First-principles data

Al2PCl2Br (space group P2/m, No. 10) was studied in PBE+D3(BJ), where its lattice constant a equals 6.672 Å, its lattice constant b equals 3.745 Å and its lattice constant c equals 12.86 Å.
Within PBE, an Al-for-Cd substitution in MgCdSTe (space group Cm, No. 8) (25% Al-doped, at a (11-20) biaxial strain of -0.5% (ordered structure's axes)) is found to have a lattice constant a of 7.495 Å, a lattice constant b of 4.327 Å, a lattice constant c of 7.576 Å, a mean distance from the doped site to its 4 nearest neighbours of 2.601 Å and a change in volume per atom of -0.923 %.
Within PBEsol, YGaO3 (space group R32, No. 155) is found to have a lattice constant a of 5.395 Å and a lattice constant c of 14.25 Å.
platinum diantimonide (PtSb2) (space group P-3m1, No. 164) was studied in PBE, where its lattice constant a equals 4.029 Å, its lattice constant c equals 5.261 Å, its density equals 9.850 g/cm³, its mean distance to the nearest neighbour equals 2.705 Å and its shortest distance between two atoms equals 2.705 Å. When PtSb2 (Pa-3) is measured, the density is 10.964 g/cm³ (300 K).
Within PBEsol, Zn substituting for Co in Co (space group Fm-3m) (1 in 27) is found to have a lattice constant a of 3.472 Å, a mean distance from the doped site to its 12 nearest neighbours of 2.497 Å and a change in volume per atom of 0.615 %.
A Ta substitutional in face-centered cubic protactinium metal (1/27 substitution) was studied in r²SCAN, where its lattice constant a equals 4.636 Å, its mean distance from the doped site to its 12 nearest neighbours equals 3.238 Å and its change in volume per atom equals -0.977 %.
Within PBE, Cu3Al (space group P4/mmm, No. 123) is found to have a lattice constant a of 3.700 Å and a lattice constant c of 3.670 Å.
Within PBE, O substituting for Cl (site 1 of 3) in Na3Ag2Cl5 (space group C2/m) (1 in 15) is found to have a lattice constant a of 6.949 Å, a lattice constant b of 4.014 Å, a lattice constant c of 15.99 Å, a mean distance from the doped site to its 6 nearest neighbours of 2.592 Å and a change in volume per atom of -2.693 %.
Within PBE+D3(BJ), a Sb-for-Sn substitution in tetragonal barium tin tetrafluoride (1/4 substitution) is found to have a lattice constant a of 4.406 Å, a lattice constant c of 10.51 Å, a mean distance from the doped site to its 5 nearest neighbours of 2.159 Å and a change in volume per atom of -2.963 %.
Within PBE+D3(BJ), HfSnS4 (space group P-3m1, No. 164) is found to have a lattice constant a of 3.636 Å and a lattice constant c of 11.59 Å.
ferric niobate (FeNbO4) (space group Cmmm, No. 65) was studied in PBE, where its lattice constant a equals 6.577 Å, its lattice constant b equals 6.759 Å and its lattice constant c equals 3.062 Å.
Within PBE, ordered Fe2As0.5P0.5 (space group P4mm, No. 99) (remark: not the ground state) is found to have a lattice constant a of 3.578 Å and a lattice constant c of 5.719 Å.
Within PBEsol, Pd substituting for Pt (site 2 of 2) in Fe2Pt3Ni3 (space group Pmm2) (8.33% Pd) is found to have a lattice constant a of 3.640 Å, a lattice constant b of 5.296 Å, a lattice constant c of 5.235 Å, a mean distance from the doped site to its 12 nearest neighbours of 2.637 Å and a change in volume per atom of -0.162 %.
Within PBE, Ga2NP (space group P3m1) is found to have a lattice constant a of 3.555 Å and a lattice constant c of 17.63 Å.
ordered WGe0.25Si1.75 (space group Amm2, No. 38) was studied in PBE, where its lattice constant a equals 3.242 Å, its lattice constant b equals 6.497 Å and its lattice constant c equals 15.84 Å.
Zr3Se2S4 (space group P-1, No. 2) was studied in r2SCAN+D3(BJ), where its lattice constant a equals 6.420 Å, its lattice constant b equals 6.420 Å, its lattice constant c equals 7.010 Å, its density equals 4.347 g/cm³, its mean distance to the nearest neighbour equals 2.588 Å and its mean spacing of the layers equals 5.990 Å.
Within PBE, YCoC2 (space group Amm2, No. 38) is found to have a lattice constant a of 3.584 Å, a lattice constant b of 4.501 Å, a lattice constant c of 5.973 Å, a density of 5.924 g/cm³, a mean distance to the nearest neighbour of 1.833 Å and a shortest distance between two atoms of 1.382 Å. As measured, it has a = 3.54, b = 4.52, c = 6.03 Å (on the paper's own axes).
Within PBE, a Hf-for-Ti substitution in CsCl-type TiZn (1/16 substitution) is found to have a lattice constant a of 3.156 Å, a mean distance from the doped site to its 8 nearest neighbours of 2.783 Å and a change in volume per atom of 1.040 %.
Sb substituting for Sn in Cu2ZnSnS4 (space group I-4) (1 in 4) was studied in PBEsol, where its lattice constant a equals 5.393 Å, its lattice constant c equals 10.77 Å, its mean distance from the doped site to its 4 nearest neighbours equals 2.542 Å and its change in volume per atom equals 0.712 %.
Mg2GeSe4 (space group C2, No. 5) was studied in PBE, where its lattice constant a equals 8.088 Å, its lattice constant b equals 11.54 Å, its lattice constant c equals 5.720 Å, its density equals 3.846 g/cm³, its mean distance to the nearest neighbour equals 2.466 Å and its mean distance from Mg to its 4 nearest neighbours equals 2.615 Å.
Within PBE, Cu2NF (space group P-4m2, No. 115) is found to have a lattice constant a of 2.941 Å and a lattice constant c of 5.603 Å.
A Cr-for-Mo substitution in a sheet of ordered W0.5Mo0.5O2 (1/6 substitution) was studied in PBEsol (remark: doubtful), where its lattice constant a equals 2.790 Å, its lattice constant b equals 4.829 Å, its height between the outermost atoms equals 2.447 Å, its mean distance from the doped site to its 6 nearest neighbours equals 1.961 Å and its change in area per atom equals -0.983 %.
Within r²SCAN, a sheet of CdH2O2 is found to have a lattice constant a of 3.520 Å and a height between the outermost atoms of 4.138 Å.
Within PBEsol, orthorhombic ZnSiN2 (space group Pna21) is found to have a lattice constant a of 5.237 Å, a lattice constant b of 6.236 Å, a lattice constant c of 5.026 Å, a density of 4.916 g/cm³, a mean distance to the nearest neighbour of 1.814 Å and a shortest distance between two atoms of 1.741 Å. In the lab, ZnSiN2 (Pna21) shows a = 5.246, b = 6.28, c = 5.022 Å (powder XRD, on the paper's own axes).
Within r²SCAN, YScTa2O8 (space group P2) is found to have a lattice constant a of 4.967 Å, a lattice constant b of 5.676 Å and a lattice constant c of 5.190 Å.
Within PBE, Cd2ZnSeSTe (space group Pmm2, No. 25) is found to have a lattice constant a of 4.288 Å, a lattice constant b of 4.337 Å and a lattice constant c of 18.34 Å.
Si2GeN4 (space group P21/m, No. 11) was studied in PBE, where its lattice constant a equals 7.793 Å, its lattice constant b equals 2.985 Å, its lattice constant c equals 7.824 Å and its β of the conventional cell equals 119.7 °.
ordered Sn0.125Si0.375Ge0.5 (space group P-43m, No. 215) was studied in r²SCAN, where its lattice constant a equals 5.687 Å.
A Sn-for-Si substitution in MnP-type nickel monosilicide (1/16 substitution) was studied in PBE (remark: doubtful: the k-mesh, or the interpolation on it, may be too coarse), where its lattice constant a equals 5.212 Å, its lattice constant b equals 3.404 Å and its lattice constant c equals 5.651 Å.
A Zr-for-Ta substitution in aluminum orthotantalate (AlTaO4) (space group I41md, No. 109) (1/6 substitution) was studied in r²SCAN, where its lattice constant a equals 6.490 Å, its lattice constant c equals 5.952 Å, its mean distance from the doped site to its 6 nearest neighbours equals 2.076 Å and its change in volume per atom equals 1.156 %.
Within PBEsol, IrSi (space group P213) is found to have a lattice constant a of 4.729 Å.
A Cd-for-Al substitution in CuZn2AlSe4 (space group I-42m, No. 121) (1/4 substitution) was studied in PBE, where its lattice constant a equals 5.697 Å, its lattice constant c equals 11.48 Å, its mean distance from the doped site to its 4 nearest neighbours equals 2.626 Å and its change in volume per atom equals 1.515 %.